DFT results

Crystal; Space group; Case; Method; Volume per atom [Å³ per atom]; expt.
SnO2; #154; -; rev-vdW-DF2; 16.7; SnO2 (P42/mnm): volume 11.91 Å³/atom (diffraction)
Sr2HfSnO6; #225; at a pressure of 3 GPa; MACE-MPA-0 (machine-learned potential); 13.7; -
Sr3HfTiO7; #107; -1.2% uniaxial deformation along [100]; PET-OMAD-S (machine-learned potential); 13.5; -
příbramite (CuSbSe2); Pnma; -3% biaxial strain in the (010) plane; GGA-PBE; 23.7; -
ordered ZnS0.8Se0.2; #160; +1% uniaxial deformation along [0001]; GGA-PBEsol; 20.0; -
ordered Hf0.375Ti0.625Si; #25; at a pressure of 20 GPa; r²SCAN; 13.8; -
Mg5In; #189; +2.4% equibiaxial strain in (0001); GGA-PBE; 23.6; -
ScInGa2O6; P3m1; at 6 GPa; GGA-PBEsol; 11.2; -
NaSbCl2I2; P3m1; -; PBE+D3(BJ); 30.7; -
Li3Cu4NbO8; C2/m; +2.4% uniaxial strain along [001]; GGA-PBEsol; 9.6; -
Cd2PCl; #166; -; GGA-PBE; 23.1; -
HfWN2; #174; -2.25% equibiaxial strain in (0001); GGA-PBE; 11.3; -
YBiV2O8; #119; -1.5% equibiaxial strain in (110); CHGNet 0.3.0 (machine-learned potential); 14.2; -
CdGa5; P-6m2; -; GGA-PBEsol; 18.5; -
TaAs; I41md; +0.5% biaxial strain in the (001) plane; GGA-PBE; 17.7; -
Ti8C5; #166; +1% equibiaxial strain in (0001); GFN1-xTB (tight binding); 12.0; -
TiCoZn2; #123; -; SevenNet-0 (machine-learned potential); 13.4; -
CdSn3Se4; #99; -; rev-vdW-DF2; 26.9; -
Ni2Si; #225; -; GGA-PBE; 12.5; Ni2Si (P63/mmc): volume 10.51 Å³/atom (diffraction)
ordered Ge0.5Si0.5S2; #82; -; GGA-PBEsol; 22.5; -
AgCu3Ni2Sn2; #38; at a pressure of 12 GPa; DFT-LDA; 12.8; -
Cu4Sc3GaO8; P-3m1; -; MACE-MPA-0 (machine-learned potential); 12.8; -
Zr5AgSb3; P63/mcm; -; SevenNet-l3i5 (machine-learned potential); 21.7; -
cubic perovskite CaVO3; -; -; SevenNet-l3i5 (machine-learned potential); 11.4; -